How well do first-principles methods describe PbGaO(BO3) (Pnma)?

Volume. Experiment gives 12.14 Å³/atom (299 K, diffraction). Calculations give 12.22 Å³/atom with r2SCANh, 12.98 Å³/atom with MACE-MPA-0 (machine-learned potential), 12.47 Å³/atom with HSE06, 12.03 Å³/atom with r2SCAN+rVV10, 12.22 Å³/atom with PBEsol and 12.29 Å³/atom with r2SCAN.